DFT results

monoclinic Hf4BTe5 [C2/m, #12]; r2SCAN+rVV10; E_f: -0.88 eV per atom
monoclinic Au7Zn2Ga2 [C2/m, #12]; r2SCAN meta-GGA; E_f: -0.11 eV per atom
rhombohedral Mg3Pd3In [R-3m, #166]; r2SCAN meta-GGA; E_f: -0.61 eV per atom
orthorhombic Sc4Bi3Se [Cmmm, #65]; r2SCAN+rVV10; E_f: -1.07 eV per atom
orthorhombic Rh3PdSi2 [Pmc2_1, #26]; r2SCAN meta-GGA; E_f: -0.74 eV per atom
C14 YMg2; r2SCAN meta-GGA; E_f: -0.11 eV per atom; vs experiment: formation enthalpy = -36.01 kJ/mol, or -0.1244 eV/atom (calorimetry)
monoclinic La4PBr5 [C2/m, #12]; r2SCAN+rVV10; E_f: -2.00 eV per atom
tetragonal Y5Al3 [I4/mcm, #140]; r2SCAN meta-GGA; E_f: -0.37 eV per atom
triclinic C26H22Bi2Br6S4 [P-1, #2]; r2SCAN+rVV10; E_f: -0.05 eV per atom
tetragonal Pt7ZnSi2 [I4/mmm, #139]; r2SCAN meta-GGA; E_f: -0.62 eV per atom
monoclinic CsBaNbO4 [P2_1/m, #11]; r2SCAN+rVV10; E_f: -2.83 eV per atom
tetragonal Sr2Gd2Ge2O [I4/mmm, #139]; r2SCAN meta-GGA; E_f: -1.50 eV per atom
C6H8O6 [P21]; r2SCAN+rVV10; E_f: -0.63 eV per atom
orthorhombic CsKPtP2 [Cmcm, #63]; r2SCAN+rVV10; E_f: -0.69 eV per atom
tetragonal LaRu2Ge2B [P4/mmm, #123]; r2SCAN meta-GGA; E_f: -0.60 eV per atom
Fe6RhIr [P4/mmm]; r2SCAN meta-GGA; E_f: -0.15 eV per atom